First-principles data

HSE06 gives rhombohedral LaLuAu2O6 (R32) (cell parameters taken from LaLuCu2O6) a computed band gap of 0.00 eV. DD-r²SCANH+SOC gives cubic Hf$_3$N$_4$ (I$\bar{4}$3d) ((110) in-plane biaxial strain of -1.5%) a computed band gap of 1.81 eV. Measurements on unstrained Hf3N4 (I-43d) find a band gap of 1.8 eV (at an unstated temperature, by x-ray absorption and emission).